HISS predicts that a two-dimensional structure of SiSe (Cmc21) (3 ML) has a CBM depth below vacuum of 4.04 eV.

Experiment gives TbOCl (P4/nmm) a = 3.928, c = 6.656 Å (293 K, powder X-ray diffraction). PBEsol gives PbFCl-type TbOCl a lattice parameter a of 3.876 Å and a c-axis lattice parameter of 6.606 Å.

LDA gives a neutral Cl vacancy in Ca2NCl (P63/mmc) (supercell of 32 atoms) (remark: doubtful) a total spin moment m_s of the cell of 0.000 μB and a largest atomic spin magnetic moment of 0.000 μB.

r2SCAN gives a neutral Y vacancy in Y2PtNi3Si4 (P-4m2) (relative to the pure elements, supercell of 30 atoms) an E_form of 4.78 eV.

optB88-vdW predicts that the (110) face of Sc4Ru3Si (P4/mmm) (thickness t = 9.1 Å) has an E_vac − E_F of 4.40 eV.

PBEsol predicts that the (001) surface of PbO2 (Pnnm) (8.5 Å film) has an E_surf of 1.32 J m⁻².

HSE06 gives a (100)-oriented film of Ti2Pd2Ag (ca. 15 Å thick, in the ordered crystal's own setting, outermost Pd sites occupied by Au) (remark: doubtful) an E_vac − E_F of 3.71 eV.

r2SCAN predicts that the (001) face of Al2MoO6 (P42/mnm) (thickness t = 8.6 Å) has a valence band maximum below the vacuum level of 5.59 eV.

rVV10 predicts that a neutral S vacancy (next to 3 Mo) in ordered W0.25Mo0.75S0.5Te1.5 (Cm) (relative to the pure elements, supercell of 24 atoms) has an E_form of 3.47 eV.

r2SCAN gives the (100) surface of Ta2NbMo5 (I4/mmm) (9.0 Å film) an E_surf of 2.91 J m⁻².

PBEsol predicts that ScAlInGaO6 (R3) (remark: doubtful) has an orientationally averaged effective hole mass (harmonic average) of 2.021 mₑ.

LDA predicts that the (110) face of fcc RuH (thickness t = 7.0 Å) (remark: doubtful: it includes the strain energy of another functional's geometry) has an E_surf of 2.85 J m⁻².